Simulation summary

Cu2AlGaSe4 (I-4, no. 82) by DD-RSH-CAM → calculated smallest direct gap 2.300 eV
Rb2Li2SnO4 (C2/m) by TASK → calculated smallest direct gap 4.667 eV
ZrCoAs (F-43m, no. 216), -2.4% (001) biaxial strain by HSE06 → calculated smallest direct gap 2.775 eV, strain energy Es 21.69 meV per atom, average in-plane normal stress (+ tensile, − compressive) -9.186 GPa
ZrSnSSe3 (P3m1, no. 156), at a pressure of 2 GPa by r²SCAN+D3(BJ) → calculated smallest direct gap 1.238 eV
CsKRb2Li4Te4 (I4mm, no. 107), +1.5% (001) biaxial strain by DD-PBE0 → calculated smallest direct gap 3.715 eV
10H-SiC (P3m1, no. 156), uniaxially strained by -1% along [0001] by HSE06 → calculated smallest direct gap 4.156 eV; vs experiment: unstrained SiC (cubic, F-43m): smallest direct gap = 6.0 eV (300 K)
BaCN2 (R-3m, no. 166), +1% (0001) biaxial strain by evGW0@r²SCAN → calculated smallest direct gap 5.751 eV
ScAg3As2O8 (C2/m, no. 12), uniaxially strained by +2% along [010] by B3PW91 → calculated smallest direct gap 3.126 eV
Cd2Pb2SnS5 (R3m, no. 160), using the Mg2Pb2SnS5 cell parameters by HSE06 → calculated smallest direct gap 1.086 eV
In2Ga2AsP3 (P3m1, no. 156), using the In2Al2AsP3 cell parameters by r²SCAN → calculated smallest direct gap 0.499 eV
KGaGe (P63/mmc, no. 194) by r²SCAN+D3(BJ) → calculated smallest direct gap 0.722 eV
monoclinic HfO2 (P21/c, no. 14), uniaxially strained by +3% along [001] by GW (G0W0@HSE06) → calculated smallest direct gap 6.345 eV; vs experiment: unstrained HfO2 (monoclinic, P21/c): smallest direct gap = 5.61 eV (powder, 300 K, diffuse reflectance)
In4C2SSe (I-4) by mBJ → calculated smallest direct gap 1.254 eV
BeCd2ZnS4 (R3m, no. 160), uniaxially strained by +1.2% along [11-20] by DD-RSH-CAM → calculated smallest direct gap 3.114 eV
InAl3N4 (P3m1), at 4 GPa by HSE03 → calculated smallest direct gap 2.404 eV
GaAl2N3 (Cmc21, no. 36), using the InAl2N3 cell parameters by DSH → calculated smallest direct gap 4.383 eV; vs experiment: GaAl2N3 (alloy, P63mc): band gap = 4.87 eV (film, optical transmittance and reflectance)
B2NP (P-4m2, no. 115), +1.5% (110) biaxial strain by evGW0@r²SCAN → calculated smallest direct gap 2.416 eV
KAsTe2 (R3m) by GW (G0W0@r²SCAN) → calculated smallest direct gap 1.741 eV
CdLuAlSe3Te (P1, no. 1) by r²SCAN → calculated smallest direct gap 2.313 eV
SrAl2O4 (C2, no. 5), -0.75% (010) biaxial strain by DD-r²SCANH → calculated smallest direct gap 8.145 eV; vs experiment: unstrained SrAl2O4 (P21): band gap = 6.5 eV
Al3PAs2 (Imm2, no. 44), at a pressure of 4 GPa by LDA → calculated smallest direct gap 1.367 eV
Ge3O4 (P21/c), +1.5% uniaxial strain along [001], other dimensions held by r²SCAN+rVV10 → calculated smallest direct gap 2.886 eV
ScGa2AlN4 (P-42m, no. 111), -2.4% (100) biaxial strain by HSE06 → calculated smallest direct gap 4.202 eV
K2YO6I (Fm-3m), +1% biaxial strain in the (001) plane by HSE06 → calculated smallest direct gap 4.287 eV, strain energy Es 2.503 meV per atom, average in-plane normal stress (+ tensile, − compressive) 2.812 GPa
Pb2Sb2O4BrCl (Amm2, no. 38) by HSE06 → calculated smallest direct gap 2.837 eV
stishovite (SiO2) by GW (G0W0@PBEsol) → calculated smallest direct gap 8.231 eV; vs experiment: optical gap = 8.75 eV (single crystal, 290 K, optical absorption threshold)
Ba2YAlO5 (Imma, no. 74) by r²SCAN → calculated smallest direct gap 3.512 eV
RaSrSTe (R3m, no. 160), under uniaxial strain of +3% in the [0001] direction, other dimensions fixed by B3LYP → calculated smallest direct gap 3.348 eV
MgBeGe2As4 (I-4, no. 82), using the MgBeSi2As4 cell parameters by HSE06 → calculated smallest direct gap 1.673 eV
TlTaF6 (R-3) by HSE06 → calculated smallest direct gap 6.438 eV
Al6P5Sb (P3m1, no. 156) by optB88-vdW → calculated smallest direct gap 0.507 eV
InGaAl2N4 (Cm, no. 8) by HSE06 → calculated smallest direct gap 2.966 eV